PET-MAD-S 1.6 (machine-learned potential) predicts that LiLu4AlSe8 (F-43m) has an incompressibility of 55 GPa.

PBE+D3(BJ) gives AlB5P6 (P-62m) (external pressure of 2 GPa) an a-axis length of 5.745 Å, a unit cell dimension c of 6.502 Å, a density ρ of 2.385 g/cm³ and a nearest-neighbor distance averaged over all atoms of 1.888 Å.

MACE-MPA-0 (machine-learned potential) gives NbZrHf2O8 (Cmmm) an incompressibility of 204 GPa.

DFT-PBEsol gives Ni2IrFe2 (R-3m) (remark: not the ground state) a density ρ of 12.02 g/cm³, a nearest-neighbor distance averaged over all atoms of 2.474 Å, an a-axis length of 2.569 Å, a unit cell dimension c of 30.55 Å and an average distance from the Ir site to its 12 nearest neighbors of 2.588 Å.

DFT-r2SCAN gives GaAlCu2O4 (Imm2) (+0.5% (001) biaxial strain) a computed direct band gap of 1.788 eV.

DFT-PBEsol predicts that Sc2Te3 (scandium sesquitelluride) (C2/c) (+1% (001) biaxial strain) has a V/N of 25.3 A^3/atom. In the lab, unstrained Sc2Te3 (Fddd) shows a volume of 29.41 Å³/atom (298 K, diffraction).

DFT-PBE gives MgGeNSb (P3m1) a computed band gap of 0.00 eV.

DFT-PBEsol predicts that WSiC2 (Pmn2_1) has a distance from C to its farthest first-shell neighbor of 2.124 Å.

SevenNet-0 (machine-learned potential) gives W2TaMo (P4/mmm) a V/N of 16.5 A^3/atom.

MACE-MPA-0 (machine-learned potential) predicts that GaNbC2 (P63mc) (remark: doubtful: it relaxed to a cell whose proportions differ from the given one's by over 8%; without LO-TO splitting) has a highest optical phonon frequency at Γ of 564 1/cm.

PET-OMat-S (machine-learned potential) predicts that NiTi2HfSi4 (Pm) has an enthalpy of formation of -0.56 eV/atom.

DFT-PBEsol predicts that Fe3MoLi4P4 (Amm2) has a magnetic moment per atom of 0.23 μB/atom.

DFT-PBE predicts that spinel trisilicon tetranitride has a lowest ω_opt(Γ) (< 0 if imaginary) of 304.6 1/cm and an ε∞ (isotropic average) of 5.292. Experiment gives Si3N4 (phase not stated) an electronic permittivity of 4.

SevenNet-0 (machine-learned potential) gives Mg2PtGa (F-43m) a C11 of 82.04 GPa, a C12 of 94.90 GPa and a C44 of 29.63 GPa.

AM05 predicts that Bi2Sn2Te5 (Cm) (remark: doubtful: it includes the strain energy of another functional's geometry) has an enthalpy of formation of -0.20 eV/atom.

bond-order (force field) predicts that ordered Cd0.5Zn0.5Te (P3m1) (+0.75% (0001) biaxial strain) has a V/N of 31.0 A^3/atom.

DFT-PBE gives MnBaGe (P4/nmm) an a-axis length of 4.329 Å, a unit cell dimension c of 9.468 Å, a density ρ of 4.957 g/cm³ and a nearest-neighbor distance averaged over all atoms of 2.825 Å. Experimentally, it has a = 4.507 Å (powder, neutron diffraction at low temperature).

DFT-PBEsol gives ordered Hf0.75Ti0.25C (Pmmm) (-2% (001) biaxial strain) a V/N of 11.3 A^3/atom.

DFT-PBEsol gives ordered Ge1.5Si1.5N4 (Pm) (under uniaxial strain of +0.75% in the [100] direction) an effective mass of electrons of 0.36 m0.

HSE06@PBE predicts that ordered Sn0.5Ge0.5O2 (Cmmm) (under uniaxial strain of -0.8% in the [100] direction) has a computed direct band gap of 2.404 eV.

r2SCAN+rVV10 predicts that HfSnO4 (P-42_1m) (under uniaxial strain of -1.5% in the [110] direction) has an effective mass of electrons of 0.43 m0.

r2SCAN+D3(BJ) gives GeSiN2O (P2_1) (+2% (100) biaxial strain) a computed direct band gap of 3.900 eV.

rev-vdW-DF2 predicts that WTiS2Te2 (P3m1) has an enthalpy of formation of -0.71 eV/atom.

DFT-PBEsol gives La2Si2O7 (P21/m) (+0.5% biaxial strain in the (001) plane) (remark: doubtful: two programs disagree under PBEsol) an effective mass of electrons of 0.72 m0.